Calculated properties

compound & space group & case & theory & remark & result & observed \\
\hline
rhombohedral GeBi2S4 & R-3m, no. 166 & at a pressure of 1.5 GPa & HSE06 & - & calculated electronic band gap 1.04 eV & - \\
TiMo2AlC2 & P63/mmc & - & HSE06 & - & lowest zone-center optical phonon frequency (negative if imaginary) 71.24 cm^-1 & - \\
monoclinic PbCd3Zn2Se6 & Cm, no. 8 & - & HLE16 & - & average electron effective mass 0.40 m₀ & - \\
KCu2As2 & I4/mmm & - & r²SCAN+rVV10 & - & mean density of states in a window of roughly ±0.2 eV centred on EF 0.289 states/eV per atom & - \\
LaCuZnGa2 & I-4m2 & - & optB88-vdW & doubtful: it includes the strain energy of another functional's geometry & E_form -0.50 eV/atom & - \\
tetragonal Hf2CO & I4_1/amd, no. 141 & - & HSE12s+SOC & - & calculated electronic band gap 0.00 eV & - \\
orthorhombic SnHfSi2O8 & Cmmm, no. 65 & in the SnGeSi2O8 lattice & HSE06 & - & calculated electronic band gap 5.46 eV & - \\
cubic Nb3Rh & Pm-3n, no. 223 & - & PBEsol & - & cell volume per atom 16.7 Å³/atom & volume 16.73 Å³/atom (diffraction) \\
ClF & P21/c & at 4.5 GPa & rVV10 & - & lowest zone-center optical phonon frequency (negative if imaginary) 81.20 cm^-1 & - \\
cubic SrHg & Pm-3m, no. 221 & - & HSE06 & - & mean density of states in a window of roughly ±0.4 eV centred on EF 0.585 states/eV per atom & - \\
Sr2Cu2InSi & P4mm & - & WC & - & mean density of states in a window of roughly ±0.2 eV centred on EF 0.522 states/eV per atom & - \\
cubic Ag3Ga & Pm-3m, no. 221 & - & WC+SOC & - & mean density of states in a window of roughly ±0.2 eV centred on EF 0.320 states/eV per atom; ⟨vF⟩ 11.18 10⁵ m/s & - \\
BaPtAl2 & R-3m & - & MS2 & doubtful: it includes the strain energy of another functional's geometry & E_form -0.67 eV/atom & - \\
cubic SrCaAuP & F-43m, no. 216 & - & PBEsol & - & E_form -0.89 eV/atom & - \\
orthorhombic Mo2N & Pnnm, no. 58 & - & optB88-vdW & - & mean density of states in a window of roughly ±0.2 eV centred on EF 0.642 states/eV per atom & - \\
tetragonal ZnSnSb2 & I-42d, no. 122 & - & HSE06 & - & calculated electronic band gap 0.49 eV & band gap 0.4 eV (chalcopyrite) \\
MoTlOCl4 & C2 & +0.75% biaxial strain in the (100) plane & vdW-DF-C09 & - & cell volume per atom 22.0 Å³/atom & - \\
tetragonal K2MgTiTe4 & I-42m, no. 121 & - & PET-OMAD-S (machine-learned potential) & - & cell volume per atom 32.3 Å³/atom & - \\
NaInS2 & P-3m1 & - & DD-r²SCANH & - & calculated electronic band gap 3.60 eV & NaInS2 (R-3m): band gap 2.3 eV \\
trigonal InGa2AsSb2 & P3m1, no. 156 & -3.6% equibiaxial strain in (0001), other strain components zero & v2-sregTM & - & mean density of states in a window of roughly ±0.2 eV centred on EF 0.064 states/eV per atom & - \\
tetragonal TaRhAu2 & P4/mmm, no. 123 & - & r2SCAN & - & mass density 17.20 g cm⁻³; avg. NN distance rNN 2.841 Å; unit-cell parameter a 4.054 Å; unit cell dimension c 3.982 Å; average distance from the Au site to its 12 nearest neighbors 2.850 Å & - \\
tetragonal Nb5Mo3 & P4/mmm, no. 123 & at a pressure of 1.5 GPa & r²SCAN+SOC & - & cell volume per atom 16.9 Å³/atom & - \\
cubic Li3Tl & Fm-3m, no. 225 & +1% equibiaxial strain in (111), other strain components zero & PET-OMAD-S (machine-learned potential) & - & total energy per atom referenced to zero strain 0.684 meV atom⁻¹; half-trace of the in-plane stress tensor (compression negative) 0.613 GPa & - \\
cubic ordered Hf0.5Zr0.5Mn2 & F-43m, no. 216 & - & rev-vdW-DF2+SOC & - & mean density of states in a window of roughly ±0.2 eV centred on EF 1.103 states/eV per atom; maximum local spin moment 0.750 μ_B; largest orbital moment magnitude on any atom 0.010 μ_B & - \\
tetragonal ordered Sr0.5Ca1.5Ga & P4mm, no. 99 & - & PBEsol & - & E_form -0.31 eV/atom & - \\
tetragonal K2AgSbO4 & I-4, no. 82 & (001) biaxial strain, ε = +2% & vdW-DF3-opt2 & - & calculated electronic band gap 0.70 eV & - \\
MgZnGeO4 & Cmc21 & - & rigid-ion Morse (force field) & - & cell volume per atom 9.6 Å³/atom & - \\
tetragonal GaP & P4_2/mnm, no. 136 & - & PBEsol & - & highest zone-center phonon frequency of the computed cell 394.9 cm^-1 & - \\
monoclinic InBrI2 & Cm, no. 8 & - & HSE06+D3 & - & mass density 4.171 g cm⁻³; avg. NN distance rNN 2.607 Å; unit-cell parameter a 14.56 Å; b-axis lattice constant 4.323 Å; unit cell dimension c 6.245 Å; angle between the a and c axes of the conventional cell 114.7 deg & - \\
LuOBr & P4/nmm & - & r2SCAN & without LO-TO splitting & top zone-centre optical mode 581 cm^-1 & - \\
CdTiSeO6 & P312 & - & PBEsol & - & lowest zone-center optical phonon frequency (negative if imaginary) 62.31 cm^-1 & - \\
rhombohedral MgCdHg3S5 & R3m, no. 160 & - & BLYP & - & calculated minimum direct band gap 0.186 eV & - \\